crystal, symmetry, case, functional, result, measured
Al1 As1 Ge1 O6, "Pmn2₁, No. 31", -, r²SCAN+rVV10, ΔE_f -2.10 eV per atom, -
Ge2 Ir2 Os1 Ti2, "R3m, No. 160", -, r2SCAN meta-GGA, computed minimum vertical gap between the valence and conduction bands 1.32 eV, -
Co1 Mn5 N2, "Cmmm, No. 65", -, r2SCAN meta-GGA, total magnetic moment per atom 0.00 Bohr magnetons per atom, -
Li2AgAsS4, I-4, (001) surface, r²SCAN+rVV10, surface energy γ 0.52 J/m², -
Br1 P1 S2 Zn4, "Pmn2₁, No. 31", -, HSE06 hybrid DFT, computed energy gap 2.85 eV, -
Mn3N, Pmma, -, r2SCAN meta-GGA, shear modulus 81 GPa; elastic modulus 194 GPa, -
CdGa4O7, C2/c, (110) surface, r2SCAN meta-GGA, surface energy γ 1.25 J/m², -
C1 Hf2 N4(103) surface, "Immm, No. 71", -, r2SCAN meta-GGA, surface energy γ 1.09 J/m², -
Be3 Si1 W2, "R3̄m, No. 166", -, r2SCAN meta-GGA, bulk modulus B_0 239 GPa, -
Ba2 H6 Rh1(110) surface, "I4/mmm, No. 139", -, r2SCAN meta-GGA, surface energy γ 0.44 J/m², -
GaBAs2, I-42d, interstitial H, "the study of a defect (r²SCAN, against HSE06's band edges)", defect formation energy at mid-gap under the most favorable growth conditions 2.13 eV, -
TlF3, Pnma, -, r2SCAN meta-GGA, ΔE_f -2.01 eV per atom, "formation enthalpy -573.2 kJ/mol, or -1.485 eV/atom (298 K)"
O5 V2, "P2₁/m, No. 11", -, r²SCAN+U+rVV10, average volume per atom 12.2 Å³/atom, O5 V2 (Pmmn): volume 12.91 Å³/atom (diffraction)
Cu3 O19 Pa7, "P6₃/m, No. 176", -, r2SCAN meta-GGA, bulk modulus B_0 143 GPa, -
CaRhSi, Pnma, -, r2SCAN meta-GGA, total magnetic moment per atom 0.00 Bohr magnetons per atom, -
LaGdUO6, C2/m, -, HSE06 hybrid DFT, computed energy gap 3.16 eV, -
As3 Bi1 O6, "P2₁2₁2₁, No. 19", -, r2SCAN meta-GGA, computed minimum vertical gap between the valence and conduction bands 2.77 eV, -
C2 Nd28 O41, "P1̄, No. 2", "neutral Nd vacancy defect, in the neodymium-rich limit", r2SCAN meta-GGA, defect formation energy 7.68 eV, -
Ca1 Li3 N4 P1 Sr1, "P2₁, No. 4", -, an estimate of Ce³⁺'s light (PBEsol ΔSCF and a learned potential's force constants), estimated Stokes shift of the Ce³⁺ emission 0.49 eV; estimated FWHM of each of the two Ce³⁺ emission bands at 300 K 290 meV, -
Na2Sr(O2)2, I-42d, -, r2SCAN meta-GGA, density ρ 3.12 g/cm³; energy relative to competing phases 46 meV atom⁻¹; cohesive energy per atom 3.72 eV per atom, -
O11 P2 W2, "P4₂/m, No. 84", -, r²SCAN+rVV10, mean surface energy of the equilibrium morphology 0.63 J/m²; largest {hkl} Wulff area fraction 69 %; ECS flatness 1; elongation of the crystal's equilibrium form 1.84; equilibrium crystal shape (ECS) sphericity Ψ 0.80; energy of formation for a particle 5 nanometres in size -2.230 eV per atom, -
Cd1 Li2 Se4 Si1, "Pmn2₁, No. 31", -, r²SCAN+rVV10, ΔE_f -0.95 eV per atom, -
Hf1 P2 Sr1, "R3̄m, No. 166", -, r2SCAN meta-GGA, ΔE_f -1.40 eV per atom, -
Fe1 Mn3 N6 Ta2, "P2₁, No. 4", "neutral Ta vacancy defect, in the tantalum-rich limit", r2SCAN meta-GGA, defect formation energy 4.56 eV, -